First-principles data

EAM (force field) run on orthorhombic Fe3Ni in Immm, at 8 GPa finished: cell volume per atom = 10.8 Å^3/atom
PET-MAD-S 1.6 (machine-learned potential) run on tetragonal Nb3Al2 in P4/mbm finished: lowest optical-branch frequency at the BZ center (negative for an imaginary mode) = 105.5 cm^-1
vdW-DF2 run on orthorhombic ZnPb4SeTe4 in Imm2 finished: conduction-band effective mass = 0.68 m_e
r²SCAN+SOC run on fluorite-type PtSn2 in Fm-3m, (111)-plane biaxial strain: +0.75% finished: cell volume per atom = 22.8 Å^3/atom [expt.: unstrained PtSn2 (Fm-3m): volume 22.19 Å³/atom (diffraction)]
mBEEF run on double perovskite Pb2FeMoO6 finished: cell volume per atom = 12.6 Å^3/atom
DFT (LDA) run on monoclinic Lu2In2SeS5 in Cm finished: computed direct gap Eg,dir = 0.464 eV
PET-OMAD-S+D3(BJ) (machine-learned potential) run on BeO in P42/mnm, +0.5% biaxial strain in the (001) plane (remark: without LO-TO splitting) finished: top zone-centre optical mode = 974 cm^-1 [expt.: unstrained BeO (bromellite, P63mc): highest zone-centre phonon 1097 cm⁻¹ (Raman)]
DFT-PBEsol run on tetragonal Sn3Hg3Se5Te in P4mm finished: DOS within ~0.4 eV of EF = 0.317 states/eV per atom
PBEsol+DMFT run on Mg2CoAs2O8 in P-1 finished: computed energy band gap = 4.10 eV
DFT-r2SCAN run on tetragonal potassium cobalt fluoride in P4/mmm, +0.75% [001] uniaxial strain finished: cell volume per atom = 13.2 Å^3/atom [expt.: unstrained KCoF3 (Pm-3m): volume 13.49 Å³/atom (diffraction)]
DFT-PBEsol run on trigonal lithium hexafluorostannate in P-31m, constrained to the Li2PbF6 lattice finished: Hill shear modulus = 30.47 GPa, E_Hill = 74.71 GPa, elastic constant C11 = 78.92 GPa, elastic constant C12 = 21.11 GPa, elastic constant C13 = 28.83 GPa
MACE-MPA-0 (machine-learned potential) run on triclinic C8H8O2Te2 in P-1 (remark: doubtful: it includes the strain energy of another functional's geometry) finished: ΔHf = -0.19 eV per atom